Al6 As1 P2 Sb3 in Cm; GGA-PBEsol; formation energy per atom -0.25 eV per atom
Br4 Hf2 N4 Ti1 Zr1 in Fmm2, nanosheet, 1-layer; r2SCAN+D3(BJ); formation energy per atom -1.93 eV per atom
GaAlP2 in R3m, (11-20) surface, 7.7 Å film; RPBE; electron affinity 4.17 eV
C3 Hf2 N1 Zr2(112̄0) surface in R3̄m, 4.9 Å thick layer; GGA-PBEsol; mean distance to the closest neighbouring atom 2.234 angstrom; extent of the slab's atomic coordinates along the surface normal 3.241 angstrom; smallest interatomic separation 2.192 angstrom
orthorhombic SnS(010) surface in Pnma, 8.1 Å thick layer; GGA-PBE; mean distance to the closest neighbouring atom 2.570 angstrom; extent of the slab's atomic coordinates along the surface normal 5.963 angstrom; smallest interatomic separation 2.528 angstrom
diamond-cubic Ge in Fd-3m; AM05; average volume per atom 23.2 A^3/atom; vs measured: volume 22.63 Å³/atom (298 K, diffraction)
cubic GaAs(110) surface, 16.0 Å thick layer; HSE06@PBE; theoretical band-gap energy 1.51 eV; vs measured: bulk GaAs (zincblende, F-43m): band gap 1.43 eV
Br1 F1 Na2(110) surface in P4/mmm, 14.0 Å thick layer; rSCAN (remark: doubtful: it includes the strain energy of another functional's geometry); surface energy σ -0.05 J/m2
TaNbAsP in Imm2; RPBE; DOS near EF (about ±0.2 eV) 0.170 states/eV per atom
LaThRu6B4 in P6/mmm; GGA-PBEsol; average volume per atom 13.3 A^3/atom
Fe2 Pd1 Pt1 in Pmmm; GGA-PBEsol; lowest q = 0 optical phonon frequency ν_opt (minus sign if imaginary) 92.33 1/cm
Al1 Co1 Ni1(110) surface in F4̄3m, 3.9 Å thick layer; DFT-LDA; net magnetization 0.59 μB/atom